Calculated properties

## InAl₂P₂As in I4̄m2, tetragonal
HSE06@PBE results
calculated band gap: 2.2 eV

## CuAu-ordered In₀.₅Ga₀.₅P in P4̄m2, tetragonal
LDA results
calculated band gap: 0.9 eV
expt.: In0.5Ga0.5P (alloy, F-43m): band gap = 1.9 eV (298 K, direct, random alloy (disordered Ga/In))

## hcp Y in P6₃/mmc, hexagonal, at 1 gigapascals
SCAN results
calculated band gap: 0.0 eV
expt.: Y (α, P63/mmc) at ambient pressure: band gap = 0 eV (a metal, no gap)

## wurtzite AlN in P6₃mc, hexagonal, +2% (0001) biaxial strain, out-of-plane dimension fixed
PBEsol+D3 results
calculated band gap: 3.7 eV
expt.: unstrained AlN (P63mc): band gap = 6.19 eV (7 K)

## α-cristobalite GeO₂ in P4₁2₁2, tetragonal
GGA-PBE results
calculated band gap: 3.1 eV
expt.: GeO2 (rutile, P42/mnm): band gap = 4.68 eV (10 K, optical absorption)

## TiSiC₂ in P3m1, trigonal, +2% [0001] uniaxial strain
HSE results
calculated band gap: 1.7 eV

## Al₃NAs₂ in I4̄m2, tetragonal, using the Ga₃NAs₂ cell parameters
r²SCAN results
calculated band gap: 0.4 eV

## CaC2-I in I4/mmm
GGA-PBEsol results
calculated band gap: 1.0 eV

## BeZnS2 in P-4m2, -1.2% uniaxial strain along [001]
GGA-PBE results
calculated band gap: 3.2 eV

## c-BN, +1% (001) biaxial strain, out-of-plane dimension fixed
PBE0 results
calculated band gap: 6.4 eV
expt.: unstrained BN (cubic (zincblende), F-43m): band gap = 6.0 eV (indirect)

## zinc-blende BeSe
GW (G0W0 from PBE) results
calculated band gap: 3.7 eV
expt.: band gap = 4.2 eV

## rock-salt CaS in Fm-3m, +2% uniaxial strain along [001]
GW (G0W0 from PBE) results
calculated band gap: 4.1 eV
expt.: unstrained CaS (Fm-3m): band gap = 4.4 eV